{"compound": "Mg2SiO4", "space_group": "Fd-3m", "system": "-1.5% uniaxial strain along [111]", "method": "DFT-r2SCAN", "average volume per atom [Å³ per atom]": 9.2, "expt.": "unstrained Mg2SiO4 (Fd-3m): volume = 9.36 Å³/atom (diffraction)"}
{"compound": "monoclinic strontium titanium oxide SrTiO3", "space_group": "P21/m", "system": "+3% uniaxial strain along [001]", "method": "DFT-PBEsol", "static dielectric constant κ": 9.9, "expt.": "unstrained SrTiO3 (Pm-3m): static permittivity = 310 (300 K, at 10-1000 GHz)"}
{"compound": "rhombohedral ordered Cd0.125Hg0.5Zn0.375Se", "space_group": "R3m", "method": "DFT (LDA)", "remark": "doubtful: it includes the strain energy of another functional's geometry", "ΔH_f [eV per atom]": -0.38}
{"compound": "orthorhombic Ta-Ru-Ni-Cu compound TaRuNiCu", "space_group": "Pmmm", "system": "-2.4% biaxial strain in the (001) plane", "method": "DFT-HSE06", "average volume per atom [Å³ per atom]": 12.8}
{"compound": "rhombohedral nickel boride NiB4", "space_group": "R-3m", "system": "+2% biaxial strain in the (0001) plane", "method": "DFT-PBEsol", "lowest zone-center optical phonon frequency (negative if imaginary) [cm^-1]": 276.8}
{"compound": "SrCa3O4", "space_group": "P-43m", "method": "r2SCAN+D4", "average volume per atom [Å³ per atom]": 18.5}
{"compound": "monoclinic mercury thallium lead bromide HgTl2PbBr4", "space_group": "C2/m", "system": "-0.75% biaxial strain in the (010) plane", "method": "DFT-PBEsol", "E_strain [meV/atom]": 0.281, "direction-averaged in-plane stress σ_ip (positive for tension) [GPa]": -0.187}
{"compound": "1T-NbTe2", "system": "+0.75% uniaxial strain along [11-20]", "method": "optB86b-vdW", "electronic DOS in a window of about ±0.2 eV centered on the Fermi energy [states/eV per atom]": 0.689, "mean Fermi speed [10⁵ m/s]": 4.276, "E_strain [meV/atom]": 0.401, "stress along the uniaxial loading direction (positive for tension) [GPa]": 0.688}
{"compound": "monoclinic BaAs2Bi", "space_group": "C2/m", "method": "HLE17", "effective mass of electrons [mₑ]": 0.35}
{"compound": "monoclinic SnGe2Te3", "space_group": "Cm", "method": "PET-OMat-S (machine-learned potential)", "lowest zone-center optical phonon frequency (negative if imaginary) [cm^-1]": 61.27}
{"compound": "rhombohedral ordered Cd0.6Hg0.4S0.2Te0.8", "space_group": "R3m", "method": "DFT-r2SCAN", "lowest zone-center optical phonon frequency (negative if imaginary) [cm^-1]": 16.01}
{"compound": "CoCrF6", "space_group": "R-3", "method": "DFT-PBEsol", "remark": "not the ground state", "net magnetic moment μ [Bohr magnetons per atom]": 0.72}
{"compound": "NbWRu6Si4", "space_group": "I4/mmm", "system": "-0.5% uniaxial strain along [001]", "method": "HISS", "calculated band gap E_g [eV]": 0.00}
{"compound": "trigonal Sr-Mg-Ag-In compound SrMgAg2In2", "space_group": "P-3m1", "method": "DFT-PBEsol", "lowest zone-center optical phonon frequency (negative if imaginary) [cm^-1]": 51.82, "300 K lattice-scattering resistivity in the basal plane [μΩ-cm]": 12.61, "ρ_c (phonon-limited, 300 K) [μΩ-cm]": 53.88, "electron-phonon coupling constant λ": 0.450, "300 K electron mean free path [nm]": 9.501}
{"compound": "WReTe4", "space_group": "R3m", "method": "r2SCAN+rVV10", "average volume per atom [Å³ per atom]": 26.2}
{"compound": "alpha-quartz SiO2", "space_group": "P3221", "system": "+1% biaxial strain in the (0001) plane", "method": "SCAN+rVV10", "average volume per atom [Å³ per atom]": 12.5, "expt.": "unstrained SiO2 (P3121): volume = 12.58 Å³/atom (diffraction)"}
{"compound": "ZnY2Sc", "space_group": "P4/mmm", "method": "DFT-PBEsol", "stiffness matrix element C13 [GPa]": 42.77, "stiffness matrix element C33 [GPa]": 67.16, "stiffness matrix element C44 [GPa]": 40.25, "directionally averaged bare plasma frequency [eV]": 3.111, "intraband plasma frequency ω_p (E ∥ ab) [eV]": 3.458, "unscreened plasma frequency along c [eV]": 2.261}
{"compound": "monoclinic lutetium tantalum sulfide LuTaS4", "space_group": "C2/c", "method": "DFT-r2SCAN", "hole effective mass (harmonic mean over directions) [mₑ]": 0.421}
{"compound": "monoclinic ordered Si0.5Ge0.5", "space_group": "Cm", "system": "at 3 GPa", "method": "PET-OMAD-S (machine-learned potential)", "remark": "without LO-TO splitting", "ω_max(Γ) [cm^-1]": 495, "expt.": "Si0.5Ge0.5 (diamond-type random alloy, Fd-3m): highest zone-centre phonon = 490 cm⁻¹ (film, 300 K, Raman scattering)"}
{"compound": "TaCu5", "space_group": "P4/mmm", "method": "EAM (force field)", "B_0 [GPa]": 125}
{"compound": "tetragonal ordered Mg0.25Cd0.25Zn0.5O", "space_group": "I-42m", "method": "DFT-PBEsol", "hole effective mass (harmonic mean over directions) [mₑ]": 0.534, "arithmetic mean of the Voigt and Reuss shear moduli [GPa]": 33.40, "VRH-averaged elastic modulus E [GPa]": 92.13, "stiffness matrix element C11 [GPa]": 152.4, "stiffness matrix element C12 [GPa]": 118.1}
{"compound": "ReIr5", "space_group": "Cmmm", "system": "+3% biaxial strain in the (001) plane, other dimensions held", "method": "r2SCAN+SOC", "electronic DOS in a window of about ±0.2 eV centered on the Fermi energy [states/eV per atom]": 0.812, "E_strain [meV/atom]": 63.72, "direction-averaged in-plane stress σ_ip (positive for tension) [GPa]": 21.92}
{"compound": "cubic rubidium technetium fluoride RbTcF6", "space_group": "Fm-3m", "system": "+3% biaxial strain in the (110) plane", "method": "BEEF-vdW", "E_strain [meV/atom]": 1.581, "direction-averaged in-plane stress σ_ip (positive for tension) [GPa]": 0.435}
{"compound": "YCuOSe", "space_group": "P4/nmm", "system": "at 7.5 GPa", "method": "DD-PBE0", "calculated minimum vertical band gap [eV]": 2.660, "expt.": "YCuOSe (tetragonal, P4/nmm) at ambient pressure: optical gap = 2.58 eV (powder, direct, diffuse reflection)"}
{"compound": "stannite-type Cu2HgSnTe4", "system": "+2.25% shear strain between [110] and [001]", "method": "MACE-MPA-0 (machine-learned potential)", "remark": "without LO-TO splitting", "ω_max(Γ) [cm^-1]": 166}
{"compound": "cubic Ni-In compound Ni2In", "space_group": "Fd-3m", "method": "PBEsol+DMFT", "largest paramagnetic-state d-shell local moment at long times [μ_B]": 0.186, "max. instantaneous d moment [μ_B]": 1.013, "quasiparticle mass renormalization": 1.710}
{"compound": "KNa2YCl6", "space_group": "R3", "method": "DFT-PBEsol", "ΔH_f [eV per atom]": -2.10}
{"compound": "tetragonal ordered ZnGe0.5Si0.5As2", "space_group": "I-4", "method": "DFT-r2SCAN", "length of lattice vector a [Å]": 5.640, "c-axis lattice parameter [Å]": 11.06, "D_calc [g/cc]": 5.014, "average nearest-neighbour interatomic distance [Å]": 2.397}
{"compound": "tetragonal strontium platinum telluride SrPtTe", "space_group": "I41md", "system": "on the lattice of BaPtTe", "method": "DFT-PBEsol", "remark": "without LO-TO splitting", "ω_max(Γ) [cm^-1]": 160}
{"compound": "GaBAsSb", "space_group": "P3m1", "method": "PET-MAD-S 1.6 (machine-learned potential)", "stiffness matrix element C44 [GPa]": 42.72, "Hill-averaged Poisson ratio": 0.242, "estimated Vickers hardness (empirical correlation) [GPa]": 7.083, "longitudinal sound velocity v_l (polycrystalline) [km/s]": 4.963, "aggregate shear-wave velocity V_S [km/s]": 2.894, "Debye characteristic temperature from elastic data [K]": 348.9}
{"compound": "In3AlPAs3", "space_group": "R3m", "system": "+3% uniaxial strain along [1-100]", "method": "HISS", "remark": "without LO-TO splitting", "ω_max(Γ) [cm^-1]": 376}
{"compound": "tetragonal lanthanum copper nitride LaCuN", "space_group": "P4/nmm", "method": "DFT-r2SCAN", "D_calc [g/cc]": 7.050, "average nearest-neighbour interatomic distance [Å]": 2.163, "length of lattice vector a [Å]": 3.670, "c-axis lattice parameter [Å]": 7.569, "avg. 1NN shell distance (Cu site) [Å]": 2.016}